## GaCo4Fe7 (space group P-1, #2)
r2SCAN results
net magnetic moment μ: 2.20 Bohr magnetons per atom

## HfInRbO4 (space group Pm, #6)
r2SCAN results
net magnetic moment μ: 0.00 Bohr magnetons per atom

## CdIr2Se4 (space group Fd-3m)
r2SCAN results
heat of formation: -0.48 eV atom⁻¹

## Ba6Ti3Te2O18 (space group Imm2), (010) surface
r2SCAN results
surface energy γ: 0.77 J/m^2

## RbBa3Ir6O19 (space group P-3m1)
r2SCAN results
largest atom-resolved magnetic moment: 0.54 Bohr magnetons
magnetisation μ0M: 0.02 T
absolute value of the spin polarization at EF: 6 %
min(E_non-FM) − EFM: -13 meV per magnetic atom

## Hg4Ag3Sc (space group Im-3m, #229)
r2SCAN results
heat of formation: -0.03 eV atom⁻¹

## TaSc2C2Br (space group P63/mmc, #194)
r2SCAN results
net magnetic moment μ: 0.00 Bohr magnetons per atom

## Al4MgSiAs6 (space group P-421m, #113)
r2SCAN results
density: 3.67 g cm⁻³
energy above the convex hull of competing phases: 12 meV atom⁻¹
energy of cohesion: 3.71 eV atom⁻¹

## AlCu4Sr (space group Cmmm, #65), (201) slab
r2SCAN results
surface energy γ: 1.10 J/m^2

## Al2HgF6 (space group Fd-3m, #227)
r2SCAN results
modulus of rigidity (G): 62 GPa
Young's modulus E: 151 GPa

## CuPS (space group Pnma, #62), (011) slab
r2SCAN results
work function Φ: 5.29 eV

## monoclinic TlS (space group C2/c, #15)
r2SCAN+rVV10 results
calculated energy gap: 0.84 eV
experimental value: TlS (I4/mcm): band gap = 0.94 eV (thermal gap from electrical transport)